| Crystal | Symmetry | Functional | Remark | Formation energy per atom [eV per atom] | lab value |
|---|---|---|---|---|---|
| trigonal hafnium zirconium oxide (HfZr2O6) | No. 164 | PBEsol | - | -3.51 | - |
| orthorhombic In5GaP4Sb2 | No. 25 | r2SCAN | - | -0.28 | - |
| orthorhombic La-Ga-Al-Sn compound La2GaAl2Sn | No. 40 | PBEsol | - | -0.64 | - |
| Cd3Hg2ZnS6 | P3m1 | PBEsol | - | -0.51 | - |
| trigonal Sm6O6TeS2 | No. 162 | MACE-MPA-0 (machine-learned potential) | - | -3.12 | - |
| trigonal nickel diselenide | No. 164 | rVV10 | - | -0.26 | NiSe2 (Pa-3): formation enthalpy = -109 kJ/mol (give or take 0.044, at 298 K) |
| tetragonal Tl2GeClBr5 | No. 107 | SCAN | doubtful: it includes the strain energy of another functional's geometry | -0.89 | - |
| monoclinic Ag5S2Cl | No. 12 | rSCAN | doubtful: it includes the strain energy of another functional's geometry | -0.22 | - |